Simulation summary

N12-SX gives Sb4Se3 [Pnma] (at 2 GPa) a calculated bandgap of 1.3 eV.
PBEsol gives CdLiRbSe$_2$ [I$\bar{4}$m2, No. 119] (remark: without LO-TO splitting) a highest phonon wavenumber at q = 0 (without LO–TO splitting) of 310 cm⁻¹.
PBEsol predicts that ZnFe$_2$VN [P4/mmm, No. 123] (remark: not the ground state) has a calculated bandgap of 0.0 eV.
HSE06 predicts that Ga5PAs2Sb2 [Imm2] (on the lattice of In5PAs2Sb2) has a calculated bandgap of 0.0 eV.
PBEsol gives AlHg$_2$CuSe$_4$ [I$\bar{4}$, No. 82] a single-crystal elastic constant C44 of 28.61 GPa, a Poisson's ratio (Hill) of 0.349, a longitudinal sound speed in the polycrystalline material of 3.604 km/s, a polycrystalline shear wave velocity of 1.734 km/s and a Debye temperature from elastic wave velocities of 199.2 K.
LDA predicts that D03 GaMn$_3$ (remark: not the ground state; doubtful) has a near-Fermi-level density of states (DOS, window half-width ≈ 0.2 eV) of 1.159 states/eV per atom, a mean magnitude of the group velocity on the Fermi surface of 1.661 10⁵ m/s, a spin polarisation in the vicinity of the Fermi level of 81.95 % and a largest local magnetic moment (spin contribution) of 1.974 Bohr magnetons. Measurements on GaMn3 (I4/mmm) find an ordered moment of 3 μB (powder, for Mn, neutron diffraction).
HSE06 gives Hf$_2$CAs [R3m, No. 160] a formation energy from the elements of -1.0 eV atom⁻¹.
DD-PBE0 predicts that Na4Br2IClF4 [Amm2] has a calculated bandgap of 5.0 eV.
r2SCAN predicts that CdBiP [I212121] (remark: without LO-TO splitting) has a highest phonon wavenumber at q = 0 (without LO–TO splitting) of 318 cm⁻¹.
BLYP gives La3In2 [Immm] (-1.2% biaxial strain in the (010) plane) (remark: doubtful: it relaxed to a cell whose proportions differ from the given one's by over 8%) a calculated bandgap of 0.0 eV.
PBEsol predicts that HfZr3Hg2 [P4mm] (on the lattice of HfZr3Pt2) has a near-Fermi-level density of states (DOS, window half-width ≈ 0.2 eV) of 1.014 states/eV per atom.
PBEsol gives Ga$_5$As$_4$Sb [Imm2, No. 44] (in the Al$_5$As$_4$Sb lattice) a lowest ω$_{opt}$(Γ) (< 0 if imaginary) of 52.73 cm⁻¹.
MS-PBEl predicts that Ga$_2$In$_3$Sc$_3$N$_8$ [P2/m, No. 10] (remark: doubtful: it includes the strain energy of another functional's geometry) has a formation energy from the elements of -0.5 eV atom⁻¹.
rigid-ion Morse (force field) predicts that magnesium orthogermanate (Mg$_2$GeO$_4$) [I$\bar{4}$2m, No. 121] (remark: doubtful: it relaxed to a cell whose proportions differ from the given one's by over 8%) has a volume of 14 Å³/atom. In experiments on Mg2GeO4 (Fd-3m), the volume is 10.01 Å³/atom (diffraction).
r2SCAN gives ZnMgNa$_2$B$_2$N$_4$ [C222, No. 21] a density of 2.454 g cm⁻³, a nearest-neighbor distance averaged over all atoms of 1.683 angstrom, a lattice parameter a of 5.688 angstrom, a b-axis length of 8.922 angstrom, a unit-cell edge length c of 5.688 angstrom and an average distance from Mg to its 4 nearest neighbors of 2.219 angstrom.
PBEsol gives Al$_4$PAs$_3$ [R3m, No. 160] a polycrystalline shear wave velocity of 3.474 km/s and a Debye temperature from elastic wave velocities of 409.1 K.
LDA predicts that Al$_3$GaN$_2$Sb$_2$ [P$\bar{4}$m2, No. 115] (remark: doubtful: it includes the strain energy of another functional's geometry) has a formation energy from the elements of -0.6 eV atom⁻¹.
OFR2 predicts that cubic titanium disulfide ((110) in-plane biaxial strain of -1.5%) has a volume of 19 Å³/atom. When unstrained TiS2 (C2/m) is measured, the volume is 39.12 Å³/atom (diffraction).
PBEsol gives SnLa$_4$Se$_3$ [I4/mmm, No. 139] (+0.8% axial strain in the [100] direction) a lowest ω$_{opt}$(Γ) (< 0 if imaginary) of 64.71 cm⁻¹.
HSE06+D3(BJ) gives WSeCl4 [P-1] (remark: doubtful) a harmonic average of the effective mass of holes over crystal directions of 1.884 mₑ.
r2SCAN gives PbNiCu$_2$O$_4$ [P2/m, No. 10] (remark: not the ground state) a formation energy from the elements of -0.8 eV atom⁻¹.
MS1 predicts that ZrMoC [P31m] (on the lattice of TiMoC) has a near-Fermi-level density of states (DOS, window half-width ≈ 0.2 eV) of 0.535 states/eV per atom.
rVV10 predicts that Ga$_2$Hg$_2$Se$_3$Te [R3m, No. 160] (in the In$_2$Ga$_2$Se$_3$Te lattice) has a near-Fermi-level density of states (DOS, window half-width ≈ 0.2 eV) of 0.482 states/eV per atom.
HSE06 gives Au$_2$InSb [R$\bar{3}$m, No. 166] (+1.6% axial strain in the [1$\bar{1}$00] direction) a calculated bandgap of 0.0 eV.
vdW-DF gives Sn$_4$Mg$_2$S$_5$Se [Pmm2, No. 25] a CBM effective mass of 0.28 mₑ.
r2SCAN predicts that CuBa$_2$O$_3$ [Immm, No. 71] has a near-Fermi-level density of states (DOS, window half-width ≈ 0.2 eV) of 0.116 states/eV per atom.
DSH+SOC gives xenon difluoride (XeF$_2$) [I4/mmm, No. 139] (at a pressure of 4 GPa) a calculated bandgap of 5.9 eV.
DSH predicts that layered perovskite strontium orthotitanate (+1.5% equibiaxial strain in (110), other strain components zero) has a calculated bandgap of 4.6 eV. In the lab, unstrained Sr2TiO4 (I4/mmm) shows a band gap of 3.52 eV (powder, 295 K, diffuse reflectance).
N12 predicts that Zn$_3$Zr$_2$Ge [Pmm2, No. 25] has a near-Fermi-level density of states (DOS, window half-width ≈ 0.2 eV) of 0.439 states/eV per atom.
LAK predicts that La4N3 [Pm-3m] has a volume of 22 Å³/atom.
BEEF-vdW gives ZnPt$_2$Y [I4/mmm, No. 139] a formation energy from the elements of -0.9 eV atom⁻¹.
HSE06 gives Sc3Se2S2 [C2/m] (+3% biaxial strain in the (001) plane) a calculated bandgap of 0.0 eV.